Calculated properties

rhombohedral chromium(III) chloride (R-3)
functional: r²SCAN+rVV10
remark: the magnetic order is undecided
net moment: 0.8 μB per atom
measured: saturation moment per atom 0.75 μB (rhombohedral low-temperature phase, in a saturating field, 2 K, magnetization)

Na2Pb2S3 (C2/c)
functional: r²SCAN+rVV10
net moment: 0.0 μB per atom

HfBF (P-3m1)
functional: r²SCAN+rVV10
net moment: 0.0 μB per atom

CaZn2Ge2 (I4/mmm)
functional: DFT (PBE)
net moment: 0.0 μB per atom

CoNbO4 (C2/m)
functional: DFT (PBE)
net moment: 0.0 μB per atom

Cs2AuAlF6 (I4/mmm)
functional: DFT (r2SCAN)
net moment: 0.0 μB per atom

MgMn2As2 (P-3m1)
functional: hybrid DFT (HSE06)
net moment: 0.0 μB per atom

As4O9 (R-3m)
functional: r²SCANh
net moment: 0.0 μB per atom